Calculated properties

Compound  Symmetry  System  Theory  Remark  Result  experimental value
ZnS  P4₂/mnm  -  WC  -  elastic stiffness constant C11 69.51 GPa; elastic stiffness constant C12 74.21 GPa; elastic stiffness constant C13 58.11 GPa; elastic stiffness constant C33 137.5 GPa; elastic stiffness constant C44 25.50 GPa  -
Au₂RbNa  Fm3̄m  -  PET-OMAD-S (machine-learned potential)  -  elastic stiffness constant C11 27.68 GPa; elastic stiffness constant C12 18.07 GPa; elastic stiffness constant C44 -11.36 GPa  -
Li2O  Pn-3m  -  GGA-PBE  doubtful: the cell is unstable against strain in DFT  elastic stiffness constant C11 45.38 GPa; elastic stiffness constant C12 52.30 GPa; elastic stiffness constant C44 32.24 GPa  -
Bi₂Pt₃  P3̄m1  -  PET-OMAD-S (machine-learned potential)  -  elastic stiffness constant C11 147.2 GPa; elastic stiffness constant C12 128.0 GPa; elastic stiffness constant C13 69.77 GPa; elastic stiffness constant C33 89.63 GPa; elastic stiffness constant C44 26.74 GPa  -
Cu₃As  P6₃/mmc  -  GGA-PBEsol  doubtful: the cell is unstable against strain in DFT  elastic stiffness constant C11 54.30 GPa; elastic stiffness constant C12 249.6 GPa; elastic stiffness constant C13 69.16 GPa; elastic stiffness constant C33 244.2 GPa; elastic stiffness constant C44 19.09 GPa  -
NaLiNb2Se6  R3  -  GGA-PBE  doubtful: the cell is unstable against strain in DFT  elastic stiffness constant C11 60.10 GPa; elastic stiffness constant C12 33.47 GPa; elastic stiffness constant C13 23.67 GPa; elastic stiffness constant C33 50.25 GPa; elastic stiffness constant C44 -6.37 GPa  -
SnO₂  P4₂/nmc  -  GGA-PBE  doubtful: the cell is unstable against strain in DFT  elastic stiffness constant C11 235.6 GPa; elastic stiffness constant C12 232.5 GPa; elastic stiffness constant C13 63.39 GPa; elastic stiffness constant C33 165.8 GPa; elastic stiffness constant C44 -24.28 GPa  -
SbGa₄As₅  I4̄  -  PET-OMat-S+D3(BJ) (machine-learned potential)  doubtful: the cell is unstable against strain in DFT  elastic stiffness constant C11 62.19 GPa; elastic stiffness constant C12 51.14 GPa; elastic stiffness constant C13 48.07 GPa; elastic stiffness constant C33 79.69 GPa; elastic stiffness constant C44 -1.26 GPa  -
Na4AsF  R-3m  -  PET-MAD-S 1.6 (machine-learned potential)  -  elastic stiffness constant C11 36.31 GPa; elastic stiffness constant C12 19.11 GPa; elastic stiffness constant C13 7.64 GPa; elastic stiffness constant C33 78.46 GPa; elastic stiffness constant C44 11.83 GPa  -
KNbSe3  R3m  -  GGA-PBEsol  doubtful: the cell is unstable against strain in DFT  elastic stiffness constant C11 66.31 GPa; elastic stiffness constant C12 50.17 GPa; elastic stiffness constant C13 31.86 GPa; elastic stiffness constant C33 63.96 GPa; elastic stiffness constant C44 -36.75 GPa  -
Pt  Fm3̄m  -  GFN1-xTB (tight binding)  -  elastic stiffness constant C11 196.3 GPa; elastic stiffness constant C12 192.6 GPa; elastic stiffness constant C44 -29.87 GPa  C11 = 346.7 GPa (single crystal, 300 K), C12 = 245.8 GPa (single crystal, 300 K, inelastic X-ray scattering), C44 = 76 GPa (fcc)
Li2BaI4  P-42m  -  PET-OMAD-S (machine-learned potential)  -  elastic stiffness constant C11 13.58 GPa; elastic stiffness constant C12 6.95 GPa; elastic stiffness constant C13 9.84 GPa; elastic stiffness constant C33 26.55 GPa; elastic stiffness constant C44 -2.05 GPa  -
SnPbCO  P3m1  -  DFT-LDA  -  elastic stiffness constant C11 162.6 GPa; elastic stiffness constant C12 51.14 GPa; elastic stiffness constant C13 32.89 GPa; elastic stiffness constant C33 71.53 GPa; elastic stiffness constant C44 -51.90 GPa  -
Sr₃SiS  P3m1  -  MACE-MPA-0 (machine-learned potential)  -  elastic stiffness constant C11 33.25 GPa; elastic stiffness constant C12 34.04 GPa; elastic stiffness constant C13 1.37 GPa; elastic stiffness constant C33 29.18 GPa; elastic stiffness constant C44 -34.69 GPa  -
CsZn2Al2  I4/mmm  -  PET-OMat-S (machine-learned potential)  -  elastic stiffness constant C11 51.45 GPa; elastic stiffness constant C12 16.62 GPa; elastic stiffness constant C13 24.10 GPa; elastic stiffness constant C33 35.28 GPa; elastic stiffness constant C44 -8.73 GPa  -
LiKSe₂  P6₃/mmc  -  GGA-PBEsol  doubtful: the cell is unstable against strain in DFT  elastic stiffness constant C11 32.92 GPa; elastic stiffness constant C12 17.72 GPa; elastic stiffness constant C13 15.26 GPa; elastic stiffness constant C33 43.03 GPa; elastic stiffness constant C44 -176.9 GPa  -
Ti  Im-3m  -  GGA-PBE  doubtful: the cell is unstable against strain in DFT  elastic stiffness constant C11 91.94 GPa; elastic stiffness constant C12 113.6 GPa; elastic stiffness constant C44 40.93 GPa  -
AlZr₂Sc  Fm3̄m  -  PET-OMat-S (machine-learned potential)  -  elastic stiffness constant C11 68.81 GPa; elastic stiffness constant C12 87.12 GPa; elastic stiffness constant C44 59.87 GPa  -
SnSi₃  P3m1  keeping the GeSi₃ lattice  GFN1-xTB (tight binding)  -  elastic stiffness constant C11 144.0 GPa; elastic stiffness constant C12 87.90 GPa; elastic stiffness constant C13 75.68 GPa; elastic stiffness constant C33 183.6 GPa; elastic stiffness constant C44 -2.70 GPa  -
Pb₂CO₂  I4̄m2  -  MACE-MPA-0+D3(BJ) (machine-learned potential)  doubtful: the cell is unstable against strain in DFT  elastic stiffness constant C11 130.3 GPa; elastic stiffness constant C12 69.62 GPa; elastic stiffness constant C13 60.54 GPa; elastic stiffness constant C33 116.9 GPa; elastic stiffness constant C44 -373.7 GPa  -
fluorite-type TiH₂  -  -  DFT-LDA  doubtful: the cell is unstable against strain in DFT  elastic stiffness constant C11 135.7 GPa; elastic stiffness constant C12 171.6 GPa; elastic stiffness constant C44 -13.82 GPa  -
Zn₃LaSi₂  P6/mmm  -  SevenNet-l3i5 (machine-learned potential)  -  elastic stiffness constant C11 79.90 GPa; elastic stiffness constant C12 92.03 GPa; elastic stiffness constant C13 58.09 GPa; elastic stiffness constant C33 126.7 GPa; elastic stiffness constant C44 22.54 GPa  -
Ge₅HfN₈  I4̄  -  GGA-PBEsol  doubtful: the cell is unstable against strain in DFT  elastic stiffness constant C11 74.57 GPa; elastic stiffness constant C12 319.0 GPa; elastic stiffness constant C13 138.6 GPa; elastic stiffness constant C33 191.9 GPa; elastic stiffness constant C44 102.0 GPa  -
Al₂In  P3̄m1  -  PET-OMAD-S (machine-learned potential)  -  elastic stiffness constant C11 75.60 GPa; elastic stiffness constant C12 48.53 GPa; elastic stiffness constant C13 42.61 GPa; elastic stiffness constant C33 87.94 GPa; elastic stiffness constant C44 -18.29 GPa  -
FeCu₂H₆  Fm3̄m  -  MACE-MPA-0 (machine-learned potential)  -  elastic stiffness constant C11 121.4 GPa; elastic stiffness constant C12 108.8 GPa; elastic stiffness constant C44 -3.64 GPa  -
Ag2SnF6  P-31m  -  SevenNet-0 (machine-learned potential)  -  elastic stiffness constant C11 50.86 GPa; elastic stiffness constant C12 41.99 GPa; elastic stiffness constant C13 48.17 GPa; elastic stiffness constant C33 68.07 GPa; elastic stiffness constant C44 7.40 GPa  -
Sn2ScIn  Fm-3m  -  PET-OMAD-S (machine-learned potential)  -  elastic stiffness constant C11 6.88 GPa; elastic stiffness constant C12 81.24 GPa; elastic stiffness constant C44 8.65 GPa  -
HgPbSeTe  R3m  -  PET-MAD-S 1.6 (machine-learned potential)  -  elastic stiffness constant C11 60.19 GPa; elastic stiffness constant C12 44.61 GPa; elastic stiffness constant C13 36.23 GPa; elastic stiffness constant C33 68.92 GPa; elastic stiffness constant C44 4.48 GPa  -
Al₅P₂As₂Sb  I4̄m2  -  GFN1-xTB (tight binding)  -  elastic stiffness constant C11 118.7 GPa; elastic stiffness constant C12 33.95 GPa; elastic stiffness constant C13 55.78 GPa; elastic stiffness constant C33 94.05 GPa; elastic stiffness constant C44 -63.46 GPa  -
In₂YbSb₂  P3̄m1  -  r2SCAN meta-GGA  doubtful: the cell is unstable against strain in DFT  elastic stiffness constant C11 28.63 GPa; elastic stiffness constant C12 51.67 GPa; elastic stiffness constant C13 21.81 GPa; elastic stiffness constant C33 47.06 GPa; elastic stiffness constant C44 -552.2 GPa  -
ScYO₃  P3m1  keeping the LaScO₃ lattice  GGA-PBEsol  -  elastic stiffness constant C11 169.8 GPa; elastic stiffness constant C12 71.91 GPa; elastic stiffness constant C13 39.82 GPa; elastic stiffness constant C33 70.82 GPa; elastic stiffness constant C44 39.60 GPa  -
TiO₂  P4₂/nmc  -  SevenNet-0 (machine-learned potential)  doubtful: the cell is unstable against strain in DFT  elastic stiffness constant C11 223.9 GPa; elastic stiffness constant C12 299.2 GPa; elastic stiffness constant C13 48.70 GPa; elastic stiffness constant C33 84.32 GPa; elastic stiffness constant C44 -55.67 GPa  -